Computed values

At the PET-OMat-S (machine-learned potential) level, gallium (Ga) (Cmcm, No. 63) (under an applied pressure of 12 GPa) shows an average volume per atom of 16.1 Å³/atom. Experiment gives Ga (Cmcm) at ambient pressure a volume of 18.68 Å³/atom (257 K, diffraction).

According to PET-MAD-S 1.6 (machine-learned potential), Al2CuAgTe4 (I-4, No. 82) has an average volume per atom of 29.0 Å³/atom.

According to HSE, Au3Na2KSbP (R3m, No. 160) (-1.6% (0001) biaxial strain) has an average volume per atom of 25.0 Å³/atom.

According to SevenNet-l3i5+D3(BJ) (machine-learned potential), Zn3Hg2Se4Te (R3m, No. 160) (-0.5% (0001) biaxial strain) has an average volume per atom of 26.3 Å³/atom.

According to BEEF-vdW, ZnSi3 (P-6m2, No. 187) has an average volume per atom of 14.8 Å³/atom.

According to GGA-PBEsol, In4AsPBi2 (I-4, No. 82) (+0.75% (001) biaxial strain) has an average volume per atom of 32.0 Å³/atom.

At the r²SCAN level, AlBN2 (R3m) (at 4.5 GPa) shows an average volume per atom of 8.1 Å³/atom.

According to HSE, Pd2Nb (Fmmm, No. 69) has an average volume per atom of 15.8 Å³/atom.

According to HSE, Cd3CaO4 (Cmmm, No. 65) has an average volume per atom of 13.2 Å³/atom.

At the r²SCAN level, potassium carbonate (K2CO3) (P63/mcm, No. 193) shows an average volume per atom of 14.9 Å³/atom. Experiment gives K2CO3 (P21/c) a volume of 15.71 Å³/atom (diffraction).

At the GGA-PBEsol level, ordered ZnS0.2Se0.8 (R3m, No. 160) (-2.4% (11-20) biaxial strain) shows an average volume per atom of 21.1 Å³/atom.

At the HSE12s level, Cu2SrO3 (Pmmn, No. 59) (uniaxial strain ε = -1% along [001]) shows an average volume per atom of 13.0 Å³/atom.

According to PET-OMat-S (machine-learned potential), LiPd2Cu9 (P-3m1) has an average volume per atom of 12.5 Å³/atom.

At the LDA level, ordered BaS0.5Te0.5 (R3m, No. 160) shows an average volume per atom of 35.6 Å³/atom.

According to r²SCAN, TiCsKRbOF5 (Imm2, No. 44) has an average volume per atom of 21.1 Å³/atom.

At the GGA-PBEsol level, Zn4BeSeTe4 (R3m, No. 160) shows an average volume per atom of 25.6 Å³/atom.

According to GGA-PBEsol, BaAl2O4 (C2) has an average volume per atom of 14.8 Å³/atom. In the lab, BaAl2O4 (P6322) shows a volume of 14.82 Å³/atom (diffraction).

According to HSE12, GaFe3Sb2 (P6/mmm, No. 191) has an average volume per atom of 18.7 Å³/atom.

At the PET-OMat-S (machine-learned potential) level, Cu2BaGeS4 (P3121, No. 152) shows an average volume per atom of 22.1 Å³/atom. As measured, Cu2BaGeS4 (P31) has a volume of 21.65 Å³/atom (diffraction).

According to PET-OMat-S (machine-learned potential), PtCu2 (Fd-3m, No. 227) has an average volume per atom of 13.0 Å³/atom.

According to optB88-vdW, HfAgKF6 (P312, No. 149) has an average volume per atom of 18.0 Å³/atom.

According to rVV10, SrGe2Br6 (C2/m, No. 12) has an average volume per atom of 32.3 Å³/atom.

According to r2SCAN+D3(BJ), PtNb2S4Se2 (P3m1, No. 156) has an average volume per atom of 20.3 Å³/atom.

At the HSE06+D3 level, selenium (Se) (P3221, No. 154) shows an average volume per atom of 31.1 Å³/atom. Experiment gives Se (P21/c) a volume of 29.25 Å³/atom (150 K, diffraction).